Computed values

r2SCAN+D3(BJ) run on TiV3In2Ge2 (space group P3m1) finished: density of states within about 0.2 eV of the Fermi energy = 0.841 states/eV per atom
DFT-LDA run on gold diantimonide (space group Fm-3m) finished: density of states within about 0.2 eV of the Fermi energy = 0.318 states/eV per atom, mean Fermi speed = 11.35 10⁵ m/s
DFT-LDA run on Ta2ReTe3S3 (space group Cm) finished: density of states within about 0.2 eV of the Fermi energy = 0.357 states/eV per atom
r2SCAN+rVV10 run on Zr2Ir2SnAl (space group P-6m2), lattice parameters set to Zr2Ir2GaAl values finished: density of states within about 0.2 eV of the Fermi energy = 0.646 states/eV per atom
r2SCAN+SOC run on LuScMn4C4 (space group F222), +3.6% (001) biaxial strain finished: density of states within about 0.2 eV of the Fermi energy = 0.765 states/eV per atom
r2SCAN meta-GGA run on Pt2ZnIn2 (space group P-3m1), at a pressure of 8 GPa finished: density of states within about 0.2 eV of the Fermi energy = 0.264 states/eV per atom, VRH shear modulus G = 54.28 GPa, VRH-averaged elastic modulus E = 147.5 GPa, second-order elastic constant C11 = 227.2 GPa, second-order elastic constant C12 = 149.9 GPa, second-order elastic constant C13 = 129.6 GPa
HSE06 hybrid DFT run on diiron silicide (space group P-3m1), +1% biaxial (0001) strain at constant perpendicular cell length finished: density of states within about 0.2 eV of the Fermi energy = 0.361 states/eV per atom, spin polarization near E_F = -29.31 %, highest spin magnetic moment among all atomic sites = 2.990 Bohr magnetons
DFT-LDA run on alpha-elemental iron, +1% (110) biaxial strain finished: density of states within about 0.2 eV of the Fermi energy = 0.987 states/eV per atom, mean Fermi speed = 4.205 10⁵ m/s, spin polarization near E_F = 38.00 %, highest spin magnetic moment among all atomic sites = 2.026 Bohr magnetons, MAE per atom (> 0 for easy axis) = -0.010 meV/atom, MAE per unit volume (positive for easy-axis anisotropy) = -0.144 MJ/m³ [experiment: unstrained Fe (Im-3m): ordered moment 2.2 μB (for Fe, polarized neutron diffraction); unstrained Fe (bcc, Im-3m): magnetic anisotropy constant 0.048 MJ/m³ (300 K)]
HSE06 hybrid DFT run on TiAu4 (space group I4/m) finished: density of states within about 0.2 eV of the Fermi energy = 0.366 states/eV per atom
WC run on Co3Pt2 (space group P-3m1), -1.5% (0001) biaxial strain finished: density of states within about 0.2 eV of the Fermi energy = 0.912 states/eV per atom, spin polarization near E_F = -36.36 %, highest spin magnetic moment among all atomic sites = 1.849 Bohr magnetons
DFT (PBEsol) run on rhombohedral dichromium triselenide, -2% (0001) biaxial strain finished: density of states within about 0.2 eV of the Fermi energy = 0.250 states/eV per atom, spin polarization near E_F = 70.82 %, highest spin magnetic moment among all atomic sites = 2.827 Bohr magnetons, E_strained − E_unstrained = 6.586 meV/atom, mean in-plane stress (negative in compression) = -2.500 GPa [experiment: unstrained Cr2Se3 (R-3): ordered moment 2.6 μB (for Cr, 6.5 K, quoted from the magnetic structure study of Adachi et al.)]
SCAN+rVV10 run on V8Cd (space group I4/mmm) finished: density of states within about 0.2 eV of the Fermi energy = 1.238 states/eV per atom